First-principles data

PET-MAD-S 1.6 (machine-learned potential) predicts that orthorhombic CsAsS₃ (space group Immm, No. 71) has a formation energy of -0.7 eV per atom. As measured, Sr5Nb4O15 (P-3c1) has a band gap of 4.04 eV (powder, diffuse reflectance onset). DFT-r2SCAN gives trigonal Sr₅Nb₄O₁₅ (space group P3̄m1, No. 164) a calculated band gap of 3.1 eV. DFT-PBEsol predicts that Co substituting for Ru in MgRuNi2C (space group P4/mmm) (1 in 6) has a substitution energy of 0.0 eV. SCAN+rVV10 gives tetragonal SmAu₂Si₂ (space group I4/mmm, No. 139) (remark: doubtful: it includes the strain energy of another functional's geometry) a formation energy of -0.7 eV per atom. DFT-PBEsol predicts that monoclinic Al₂SeS₂ (space group Cc, No. 9) (remark: doubtful: it relaxed to a cell whose proportions differ from the given one's by over 8%) has a formation energy of -1.0 eV per atom. DFT-r2SCAN gives orthorhombic Sc₅Sb₂As₂S (space group Imm2, No. 44) a density of 4.896 g/cm³, a mean distance to the nearest neighbour of 2.747 Å, a lattice constant a of 3.943 Å, a lattice constant b of 5.637 Å, a lattice constant c of 19.84 Å and a mean distance from As to its 6 nearest neighbours of 2.777 Å. DFT-r2SCAN predicts that hexagonal Zr₃Ru₂NiGa₃ (101̄0) (space group P6̄2m, No. 189) (12.3 Å thick film) has a surface energy of 2.1 J/m². WC gives monoclinic Cu₂HgSiS₃Se (space group Cm, No. 8) a mean electron effective mass of 0.10 electron masses. r2SCAN+SOC gives tetragonal Ta₃Ru₂Al (110) (space group P4/mmm, No. 123) (4.2 Å thick film) a calculated band gap of 0.0 eV. DFT-PBEsol gives Ti substituting for Sb in Cu3SbS4 (space group Pmn21) (1 in 4) a density of states within about 0.4 eV of the Fermi level of 0.358 states/eV per atom. DFT-PBEsol gives neutral v_Al in orthorhombic Ga₅Al₂As₇ (space group Imm2, No. 44) (28-atom supercell) (remark: doubtful) a net spin moment of the cell of 0.168 μB and a largest spin moment on one atom of 0.031 μB. BEEF-vdW gives tetragonal NbZn₇Se₈ (space group P4̄m2, No. 115) (two solute atoms far from each other) (remark: doubtful: it includes the strain energy of another functional's geometry) an interaction energy of the pair (negative for attraction) of -0.232 eV. DFT-r2SCAN gives N_O (next to 1 P) in tetragonal Y₂VPO₈ (space group I4̄m2, No. 119) (substitution level 1/24) a net spin moment of the cell of 1 μB and a largest spin moment on one atom of 0.565 μB. DFT-r2SCAN gives In_Si in tetragonal Rh₃Si (space group I4/mcm, No. 140) (substitution level 1/8) a substitution energy of 2.0 eV. DFT-HSE06 gives orthorhombic MgZnS₂ (space group Pmc2₁, No. 26) a calculated smallest direct gap of 3.877 eV. r2SCAN+SOC gives LaRuSn (space group C2/m) a density of states within about 0.4 eV of the Fermi level of 0.462 states/eV per atom.